First-principles data

In experiments on unstrained CaFCl (PbFCl type, P4/nmm), c = 6.84 Å.
Q: What does DFT-PBE give for rorisite (CaFCl) (+2.4% biaxial strain in the (100) plane)?
A: The lattice constant c is 7.125 Å, the ρ is 2.867 g cm⁻³, the mean distance to the closest neighbouring atom is 2.560 Å, the min. F–1NN distance is 2.341 Å, the longest F–neighbour distance in the first coordination sphere is 2.418 Å and the (100) out-of-plane strain is -1.580 %.

Experiment gives BaO2 (I4/mmm) c = 6.841 Å (CaC2 type).
Q: What does DFT-PBE give for tetragonal barium peroxide (remark: doubtful)?
A: The lattice constant c is 6.959 Å.

Q: What does DFT-PBEsol give for ordered Ga0.5Al0.5As0.5Sb0.5 (R3m) (+2% biaxial strain in the (10-10) plane)?
A: The lattice constant c is 20.91 Å, the ρ is 4.602 g cm⁻³, the mean distance to the closest neighbouring atom is 2.533 Å, the min. As–1NN distance is 2.503 Å, the longest As–neighbour distance in the first coordination sphere is 2.547 Å and the (10-10) out-of-plane strain is -1.244 %.

Task: estimate the rev-vdW-DF2 result for Pb4C3Ge (R3m) (remark: doubtful).
Answer: lattice constant c 40.38 Å

Experiment gives unstrained SnO2 (cassiterite, P42/mnm) a density of 6.95 g/cm³ (single crystal).
Q: What does DFT-PBEsol give for anatase-type SnO2 (I41/amd) (-1.5% biaxial strain in the (100) plane)?
A: The lattice constant c is 10.11 Å, the ρ is 6.178 g cm⁻³, the mean distance to the closest neighbouring atom is 2.043 Å, the min. Sn–1NN distance is 2.034 Å, the longest Sn–neighbour distance in the first coordination sphere is 2.081 Å and the (100) out-of-plane strain is 0.954 %.

Task: estimate the DFT-PBE result for Ga2BAs3 (P3m1) (+1.2% biaxial strain in the (10-10) plane).
Answer: lattice constant c 9.678 Å, ρ 4.958 g cm⁻³, mean distance to the closest neighbouring atom 2.296 Å, min. As–1NN distance 2.094 Å, longest As–neighbour distance in the first coordination sphere 2.516 Å and (10-10) out-of-plane strain -0.735 %

Measurements on unstrained NaInO2 (α-NaFeO2 type, R-3m) find c = 16.39 Å (single crystal, X-ray diffraction).
Q: What does DFT-PBEsol give for sodium indate (R-3m) (+2% uniaxial strain along [11-20])?
A: The lattice constant c is 16.32 Å, the ρ is 5.604 g cm⁻³, the mean distance to the closest neighbouring atom is 2.253 Å, the min. In–1NN distance is 2.197 Å, the longest In–neighbour distance in the first coordination sphere is 2.227 Å and the mean transverse normal strain is -0.502 %.

When AuBr (I41/amd) at ambient pressure is measured, a = 6.94, c = 9.252 Å (diffraction).
Q: What does DFT-PBE give for gold(I) bromide (I4_1/amd) (at 4 GPa) (remark: doubtful)?
A: The lattice constant c is 9.148 Å, the mean distance to the closest neighbouring atom is 2.450 Å, the min. Br–1NN distance is 2.450 Å and the longest Br–neighbour distance in the first coordination sphere is 2.450 Å.

Q: What does DFT-PBEsol give for WCu (P4/nmm) (-1.6% biaxial strain in the (100) plane)?
A: The lattice constant c is 5.407 Å, the ρ is 15.00 g cm⁻³, the mean distance to the closest neighbouring atom is 2.553 Å, the min. W–1NN distance is 2.593 Å, the longest W–neighbour distance in the first coordination sphere is 3.241 Å and the (100) out-of-plane strain is 2.017 %.

Measurements on unstrained BiAlO3 (perovskite, R3c) find a density of 8.201 g/cm³ (from unit-cell volume).
Q: What does DFT-PBE give for BiAlO3 (R3m) (-0.75% uniaxial strain along [11-20])?
A: The lattice constant c is 6.793 Å, the ρ is 8.233 g cm⁻³, the mean distance to the closest neighbouring atom is 1.958 Å, the min. Bi–1NN distance is 2.284 Å, the longest Bi–neighbour distance in the first coordination sphere is 2.303 Å and the mean transverse normal strain is 0.257 %.

Measurements on unstrained Se (P3121) find a = 4.36, c = 4.95 Å (298 K, crystalline). Measurements on unstrained Se (grey, P3121) find a density of 4810 kg/m³.
Q: What does PBE+D3(BJ) give for trigonal selenium (P3_221) (-1.6% biaxial strain in the (10-10) plane)?
A: The lattice constant c is 5.051 Å, the ρ is 5.474 g cm⁻³, the min. Se–1NN distance is 2.435 Å, the longest Se–neighbour distance in the first coordination sphere is 2.443 Å and the (10-10) out-of-plane strain is 2.226 %.

As measured, unstrained CuInSe2 (chalcopyrite, I-42d) has a density of 5.77 g/cm³.
Task: estimate the DFT-PBE result for copper indium diselenide (R3m) (-1.5% biaxial strain in the (10-10) plane).
Answer: lattice constant c 20.09 Å, ρ 5.581 g cm⁻³, mean distance to the closest neighbouring atom 2.487 Å, min. Cu–1NN distance 2.427 Å, longest Cu–neighbour distance in the first coordination sphere 2.537 Å and (10-10) out-of-plane strain 1.363 %

Task: estimate the r2SCAN+rVV10 result for PbZnO2 (P4mm) (remark: doubtful).
Answer: lattice constant c 4.118 Å

Experimentally, unstrained CdGa2S4 (defect chalcopyrite, I-4) has a = 5.577, c = 10.08 Å (298 K) and a density of 4.03 g/cm³.
Task: estimate the DFT-PBEsol result for defect chalcopyrite cadmium thiogallate (I-4) (+1.5% uniaxial strain along [100]).
Answer: lattice constant c 10.20 Å, ρ 4.013 g cm⁻³, mean distance to the closest neighbouring atom 2.336 Å, min. Cd–1NN distance 2.519 Å, longest Cd–neighbour distance in the first coordination sphere 2.523 Å and mean transverse normal strain -0.481 %

In experiments on unstrained Fe (cubic), the density is 7.87 g/cm³.
Task: estimate the DFT-PBE result for iron (I4/mmm) (+0.8% uniaxial strain along [100]).
Answer: lattice constant c 3.668 Å, ρ 8.580 g cm⁻³, mean distance to the closest neighbouring atom 2.418 Å, min. Fe–1NN distance 2.418 Å, longest Fe–neighbour distance in the first coordination sphere 2.512 Å and mean transverse normal strain -0.129 %

Task: estimate the DFT (r2SCAN) result for Ti4VN5 (R-3m) (+2.25% biaxial strain in the (11-20) plane).
Answer: lattice constant c 37.24 Å, ρ 5.379 g cm⁻³, mean distance to the closest neighbouring atom 2.112 Å, min. N–1NN distance 2.098 Å, longest N–neighbour distance in the first coordination sphere 2.171 Å and (11-20) out-of-plane strain -1.288 %

Measurements on unstrained PtTe (ZrCl type, R-3m) find a = 3.963, c = 19.983 Å (monoclinic structure described in idealised rhombohedral symmetry, hexagonal axes).
Task: estimate the r2SCAN+D3(BJ) result for PtTe (R-3m) (-2.4% biaxial strain in the (10-10) plane).
Answer: lattice constant c 19.68 Å, ρ 12.07 g cm⁻³, mean distance to the closest neighbouring atom 2.591 Å, min. Pt–1NN distance 2.591 Å, longest Pt–neighbour distance in the first coordination sphere 2.728 Å and (10-10) out-of-plane strain 2.223 %

Q: What does DFT-PBE give for BaHfFe2Si2 (P4mm) (+1.6% biaxial strain in the (100) plane)?
A: The lattice constant c is 7.981 Å, the ρ is 6.355 g cm⁻³, the mean distance to the closest neighbouring atom is 2.535 Å, the min. Fe–1NN distance is 2.306 Å, the longest Fe–neighbour distance in the first coordination sphere is 2.814 Å and the (100) out-of-plane strain is -0.662 %.

Task: estimate the PBE+D3(BJ) result for Sn2TiS3Se3 (P3m1) (remark: doubtful).
Answer: lattice constant c 17.52 Å

Task: estimate the DFT-PBEsol result for LaYAl2O6 (I-42m) (-1.6% uniaxial strain along [100]).
Answer: lattice constant c 7.585 Å, ρ 6.057 g cm⁻³, mean distance to the closest neighbouring atom 1.989 Å, min. Y–1NN distance 2.326 Å, longest Y–neighbour distance in the first coordination sphere 2.637 Å and mean transverse normal strain 0.373 %

Task: estimate the DFT-PBEsol result for Cd6S5Se (P3m1) (+1.6% biaxial strain in the (10-10) plane).
Answer: lattice constant c 20.60 Å, ρ 4.959 g cm⁻³, mean distance to the closest neighbouring atom 2.538 Å, min. S–1NN distance 2.531 Å, longest S–neighbour distance in the first coordination sphere 2.541 Å and (10-10) out-of-plane strain -1.791 %

Q: What does DFT-PBEsol give for ScInAl2O6 (R3) (-2% biaxial strain in the (11-20) plane)?
A: The lattice constant c is 13.00 Å, the ρ is 5.293 g cm⁻³, the mean distance to the closest neighbouring atom is 1.907 Å, the min. Sc–1NN distance is 2.033 Å, the longest Sc–neighbour distance in the first coordination sphere is 2.211 Å and the (11-20) out-of-plane strain is 1.407 %.

Task: estimate the DFT-PBEsol result for CdFeC2O6 (R-3) (remark: doubtful).
Answer: lattice constant c 15.59 Å and average distance from the Fe site to its 6 nearest neighbors 2.111 Å

Q: What does rev-vdW-DF2 give for Ti2PtSe2Te4 (P3m1) (-3% uniaxial strain along [11-20])?
A: The lattice constant c is 18.30 Å, the ρ is 7.093 g cm⁻³, the mean distance to the closest neighbouring atom is 2.650 Å, the min. Se–1NN distance is 2.564 Å, the longest Se–neighbour distance in the first coordination sphere is 2.597 Å and the mean transverse normal strain is 1.164 %.

In the lab, unstrained ZnS (wurtzite 10H, P63mc) shows a = 3.824, c = 31.2 Å. In the lab, unstrained ZnS (wurtzite, P63mc) shows a density of 4.09 g/cm³ (natural mineral).
Q: What does DFT-PBEsol give for 10H-ZnS (P63mc) (-0.8% biaxial strain in the (10-10) plane)?
A: The lattice constant c is 30.70 Å, the ρ is 4.246 g cm⁻³, the mean distance to the closest neighbouring atom is 2.311 Å, the min. Zn–1NN distance is 2.309 Å, the longest Zn–neighbour distance in the first coordination sphere is 2.319 Å and the (10-10) out-of-plane strain is 0.693 %.

Task: estimate the DFT-PBEsol result for Al4As3Sb (R3m) (+2.4% biaxial strain in the (10-10) plane).
Answer: lattice constant c 41.16 Å, ρ 3.747 g cm⁻³, mean distance to the closest neighbouring atom 2.510 Å, min. Sb–1NN distance 2.597 Å, longest Sb–neighbour distance in the first coordination sphere 2.697 Å and (10-10) out-of-plane strain -1.537 %

In experiments on unstrained KNbO3 (tetragonal, P4mm), a = 3.997, c = 4.063 Å.
Q: What does DFT-PBE give for tetragonal potassium niobate (-2.4% biaxial strain in the (001) plane) (remark: doubtful)?
A: The lattice constant c is 4.962 Å.

Measurements on unstrained CaNiGeH (P4/nmm) find a = 3.999, c = 7.76 Å (powder diffraction).
Task: estimate the DFT-PBEsol result for CaNiGeH (P4/nmm) (+1% biaxial strain in the (100) plane).
Answer: lattice constant c 7.637 Å, ρ 4.785 g cm⁻³, mean distance to the closest neighbouring atom 2.305 Å, min. H–1NN distance 2.289 Å, longest H–neighbour distance in the first coordination sphere 2.302 Å and (100) out-of-plane strain -0.458 %

Q: What does DFT-PBE give for ordered Ba0.5Ca0.5TiO3 (P4mm) (remark: doubtful)?
A: The lattice constant c is 4.243 Å.

Q: What does DFT-PBEsol give for Bi2Se (P-3m1) (+1.2% biaxial strain in the (10-10) plane)?
A: The lattice constant c is 24.27 Å, the ρ is 9.058 g cm⁻³, the mean distance to the closest neighbouring atom is 3.011 Å, the min. Se–1NN distance is 2.923 Å, the longest Se–neighbour distance in the first coordination sphere is 3.250 Å and the (10-10) out-of-plane strain is -1.365 %.

Q: What does DFT-PBE give for ordered Cs0.25K0.75Cl (R-3m) (-2.4% uniaxial strain along [11-20])?
A: The lattice constant c is 46.02 Å, the ρ is 2.336 g cm⁻³, the mean distance to the closest neighbouring atom is 3.230 Å, the min. Cl–1NN distance is 3.198 Å, the longest Cl–neighbour distance in the first coordination sphere is 3.460 Å and the mean transverse normal strain is 0.729 %.

Q: What does DFT-PBEsol give for Ga2AlPAs2 (I-4m2) (-0.75% uniaxial strain along [100])?
A: The lattice constant c is 16.84 Å, the ρ is 4.412 g cm⁻³, the mean distance to the closest neighbouring atom is 2.407 Å, the min. P–1NN distance is 2.374 Å, the longest P–neighbour distance in the first coordination sphere is 2.380 Å and the mean transverse normal strain is 0.181 %.